DFT results

GGA-PBEsol gives InAgCu6Ni4Sn4 (C2/m) a volume of 14.4 Å³/atom.
HSEsol gives Ca3Ni7Si2 (R-3m) a volume of 14.3 Å³/atom.
GGA-PBEsol predicts that Mg2Hg3Te5 (F222) has a volume of 34.0 Å³/atom.
CHGNet 0.3.0 (machine-learned potential) predicts that CrGeO4 (I4_1md) has a volume of 9.9 Å³/atom.
r²SCAN gives SrB6 (strontium hexaboride) (Pm-3m) a volume of 10.5 Å³/atom.
GGA-PBEsol predicts that Cr2In4SeS7 (Cm) has a volume of 21.5 Å³/atom.
r²SCAN predicts that Ca3Mg4 (P6_3/m) has a volume of 30.5 Å³/atom.
r²SCAN gives NaCl-type lanthanum nitride a volume of 18.6 Å³/atom. When it is measured, the volume is 18.30 Å³/atom (diffraction).
SevenNet-0 (machine-learned potential) gives Co2Pt2Cu (Imm2) a volume of 13.3 Å³/atom.
PET-OMat-S (machine-learned potential) predicts that DyNi2Si2 (I4/mmm) has a volume of 14.9 Å³/atom.
GGA-PBEsol predicts that Mn2Fe4MgZnN2 (I4/mmm) has a volume of 10.4 Å³/atom.
MEAM (force field) predicts that Co4Ni5 (I4/mmm) has a volume of 11.0 Å³/atom.
HSE predicts that Mg2SnO4 (magnesium orthostannate) (Pbam) has a volume of 11.1 Å³/atom.
HSE predicts that LaAlPbGe (P3m1) has a volume of 26.6 Å³/atom.
r2SCAN+D3(BJ) predicts that K2ZnF4 (potassium tetrafluorozincate) (I4/mmm) has a volume of 15.0 Å³/atom. As measured, it has a volume of 15.42 Å³/atom (diffraction).
r²SCAN gives ScZr2N3 (P-3m1) a volume of 11.8 Å³/atom.
PET-OMAD-S+D3(BJ) (machine-learned potential) predicts that Te4As3PS2 (Cm) has a volume of 22.7 Å³/atom.
SevenNet-l3i5+D3(BJ) (machine-learned potential) predicts that double perovskite cesium sodium lanthanum chloride has a volume of 33.0 Å³/atom.
MACE-MPA-0 (machine-learned potential) gives Fe4Sn3Ge (P4/mmm) a volume of 15.5 Å³/atom.
r²SCAN predicts that Na2YInSe4 (P2/m) has a volume of 24.9 Å³/atom.
PBEsol+D3 predicts that Cs4Mg2SnSi (Amm2) has a volume of 41.8 Å³/atom.
r²SCAN gives Na2Cu2ZrS4 (C2/m) a volume of 18.4 Å³/atom.
GGA-PBEsol predicts that SrCaCu4O4 (I-4m2) has a volume of 13.7 Å³/atom.
TM predicts that MgAl2SeS3 (Cm) has a volume of 22.1 Å³/atom.
LAK gives HfTa (Pm-3m) a volume of 20.9 Å³/atom.
r²SCAN predicts that Ti4InSbN2 (P-6m2) has a volume of 14.5 Å³/atom.
r²SCAN gives GaAl3As3Sb (P3m1) a volume of 24.4 Å³/atom.
r²SCAN predicts that CaY2Cu (P4/mmm) has a volume of 29.2 Å³/atom.
r²SCAN predicts that YBiO4 (C2/c) has a volume of 13.2 Å³/atom.
rVV10 predicts that GaAl2Te3 (C2/m) has a volume of 31.9 Å³/atom.
r²SCAN predicts that Sn2HgBi2 (P4/mbm) has a volume of 30.7 Å³/atom.
r2SCAN+D3(BJ) predicts that ZrSe3 (zirconium triselenide) (P2_1/m) has a volume of 24.0 Å³/atom. In experiments on it, the volume is 23.89 Å³/atom (diffraction).